Computed values

formula  space group  case  theory  result  experiment
PF3  P63mc  at 4 GPa  HSE06+D3  lattice constant a 5.319 Å; lattice constant c 4.465 Å; density 2.670 g/cm³; mean distance to the nearest neighbour 1.575 Å  -
SrNi4O8  R-3m  -  r2SCAN  lattice constant a 5.669 Å; lattice constant c 17.87 Å; density 4.511 g/cm³; mean distance to the nearest neighbour 1.936 Å  -
Ca4Sn2S3O5  Pm  -1% biaxial strain in the (001) plane  HSE06  lattice constant a 6.590 Å; lattice constant b 3.432 Å; lattice constant c 10.98 Å; density 3.949 g/cm³; mean distance to the nearest neighbour 2.256 Å; shortest distance from Ca to its first shell of neighbours 2.240 Å  -
4H-GeC  P63mc  -  r2SCAN  lattice constant a 3.225 Å; lattice constant c 10.57 Å; density 5.904 g/cm³; mean distance to the nearest neighbour 1.976 Å; shortest distance from C to its first shell of neighbours 1.975 Å; longest distance from C to its first shell of neighbours 1.988 Å  -
Zr6Al2BC  R-3m  -  r2SCAN  lattice constant a 6.456 Å; lattice constant c 31.61 Å; density 5.450 g/cm³; mean distance to the nearest neighbour 2.464 Å  -
MgPt2Al  P4/mmm  +1% uniaxial strain along [001]  r2SCAN  lattice constant a 2.897 Å; lattice constant c 7.146 Å; density 12.23 g/cm³; mean distance to the nearest neighbour 2.664 Å; shortest distance from Mg to its first shell of neighbours 2.836 Å; longest distance from Mg to its first shell of neighbours 2.897 Å  -
La2Sc4As2S  Cm  -0.8% biaxial strain in the (001) plane  r2SCAN  lattice constant a 12.33 Å; lattice constant b 3.838 Å; lattice constant c 9.134 Å; density 4.920 g/cm³; mean distance to the nearest neighbour 2.716 Å; shortest distance from Sc to its first shell of neighbours 2.539 Å  -
LuNi₇O₁₂  Im-3  -  r2SCAN  lattice constant a 7.137 Å; density 7.104 g/cm³; mean distance to the nearest neighbour 1.901 Å  -
ordered PtSi₀.₂₅Ge₀.₇₅  Pm  -  r2SCAN  lattice constant a 5.754 Å; lattice constant b 3.671 Å; lattice constant c 6.101 Å; density 13.22 g/cm³; mean distance to the nearest neighbour 2.463 Å; β of the conventional cell 90.19 °  -
Ti₃S₄Te₂  P-3m1  -  r2SCAN+D3(BJ)  lattice constant a 3.510 Å; lattice constant c 18.25 Å; density 4.493 g/cm³; mean distance to the nearest neighbour 2.492 Å; shortest distance from Ti to its first shell of neighbours 2.385 Å; longest distance from Ti to its first shell of neighbours 2.446 Å  -
Ag₂YGaGeO₆  C2  at 1.5 GPa  HSE06  lattice constant a 5.328 Å; lattice constant b 9.291 Å; lattice constant c 6.294 Å; density 5.861 g/cm³; mean distance to the nearest neighbour 1.979 Å; shortest distance from Ge to its first shell of neighbours 1.865 Å  -
Sc₅AsSe₄  Immm  -  r2SCAN  lattice constant a 3.868 Å; lattice constant b 5.452 Å; lattice constant c 19.34 Å; density 5.011 g/cm³; mean distance to the nearest neighbour 2.711 Å  -
Zr₃Pd₅  P4/mmm  -  r2SCAN  lattice constant a 3.464 Å; lattice constant c 11.73 Å; density 9.509 g/cm³; mean distance to the nearest neighbour 2.799 Å; shortest distance from Pd to its first shell of neighbours 2.759 Å; longest distance from Pd to its first shell of neighbours 2.954 Å  -
Sr₂AlBiO₆  I4/m  -  HSE06  lattice constant a 5.566 Å; lattice constant c 8.040 Å; density 6.764 g/cm³; mean distance to the nearest neighbour 2.075 Å  -
Ti₈SnGeN₄O₂  Imm2  -2.4% isotropic strain within the (001) plane  r2SCAN  lattice constant a 2.967 Å; lattice constant b 22.75 Å; lattice constant c 5.358 Å; density 6.082 g/cm³; mean distance to the nearest neighbour 2.155 Å; shortest distance from O to its first shell of neighbours 2.196 Å  -
Sc2Ti2Ni7Pd5  I-42m  -  r2SCAN  lattice constant a 5.316 Å; lattice constant c 15.14 Å; density 8.763 g/cm³; mean distance to the nearest neighbour 2.626 Å; shortest distance from Ni to its first shell of neighbours 2.609 Å; longest distance from Ni to its first shell of neighbours 2.728 Å  -
Ti₄Ir₂Co₄NiPtAl₄  I-42m  uniaxial [001] strain of +1%  r2SCAN  lattice constant a 5.968 Å; lattice constant c 12.06 Å; density 9.072 g/cm³; mean distance to the nearest neighbour 2.570 Å; shortest distance from Ni to its first shell of neighbours 2.554 Å; longest distance from Ni to its first shell of neighbours 2.560 Å  -
Mg2AsP7  P1  -2% uniaxial strain along [001]  HSE06  lattice constant a 5.157 Å; lattice constant b 5.219 Å; lattice constant c 7.436 Å; density 2.856 g/cm³; mean distance to the nearest neighbour 2.268 Å; shortest distance from Mg to its first shell of neighbours 2.586 Å  -
B19 TiAu martensite  -  uniaxial [010] strain of +0.75%  r2SCAN  lattice constant a 4.599 Å; lattice constant b 3.006 Å; lattice constant c 4.906 Å; density 11.99 g/cm³; mean distance to the nearest neighbour 2.833 Å; shortest distance from Au to its first shell of neighbours 2.833 Å  TiAu (Pmma): a = 4.6, b = 2.93, c = 4.85 Å (powder, X-ray diffraction, on the paper's own axes)
magnesium orthogermanate  Fd-3m  -  r2SCAN  lattice constant a 8.242 Å; density 4.396 g/cm³; mean distance to the nearest neighbour 1.864 Å  a = 8.225 Å (spinel), density 4.38 g/cm³ (spinel)
Y2Ga2Ge2N  I4/mmm  at 7.5 GPa  r2SCAN  lattice constant a 4.156 Å; lattice constant c 14.14 Å; density 6.482 g/cm³; mean distance to the nearest neighbour 2.337 Å; shortest distance from Y to its first shell of neighbours 2.280 Å; longest distance from Y to its first shell of neighbours 2.280 Å  -
ruthenium diboride  Pmmn  -  r2SCAN  lattice constant a 2.873 Å; lattice constant b 4.645 Å; lattice constant c 4.038 Å; density 7.562 g/cm³; mean distance to the nearest neighbour 1.935 Å  a = 2.865 Å (neutron powder diffraction, on the paper's own axes), density 7.567 g/cm³ (X-ray)
calcium orthostannate  Pbam  +1.5% isotropic strain within the (001) plane  HSE06  lattice constant a 5.833 Å; lattice constant b 9.903 Å; lattice constant c 3.241 Å; density 4.663 g/cm³; mean distance to the nearest neighbour 2.164 Å; shortest distance from Ca to its first shell of neighbours 2.371 Å  Ca2SnO4 (Pbam): a = 5.754, b = 9.702, c = 3.266 Å (diffraction, on the paper's own axes)
ZrSnSi₂O₈  I-4  -  r2SCAN  lattice constant a 4.705 Å; lattice constant c 10.65 Å; density 5.553 g/cm³; mean distance to the nearest neighbour 1.730 Å; shortest distance from Si to its first shell of neighbours 1.649 Å; longest distance from Si to its first shell of neighbours 1.657 Å  -